First-principles data

Crystal	Symmetry	System	lab value	Functional	Remark	Computed minimum direct band gap [eV]
demicheleite-(I) (BiSI)	-	on the r2SCAN+rVV10 structure	smallest direct gap 1.63 eV (room-temperature photoluminescence peak)	QSGW with the vertex	-	2.79
SiI4	Pa-3	-	-	LAK	-	3.23
LuCd4O(BO3)3	Cm, no. 8	on the r2SCAN structure	-	r2SCAN0	-	4.97
antifluorite K2Te	-	on the r2SCAN+rVV10 structure	-	G0W0 from PBE	-	3.83
Zn2P2S6	C2/m, no. 12	-	-	rev-vdW-DF2	-	2.35
rhombohedral TiF3	R-3c	-	-	r2SCAN0	-	4.00
CuSO4·5H2O	P-1	-	-	vdW-DF3-opt2	-	0.97
Sm4GaSbS9	Aea2, no. 41	on the r2SCAN structure	band gap 2.23 eV (orthorhombic)	DD-RSH-CAM	4f levels left out	3.37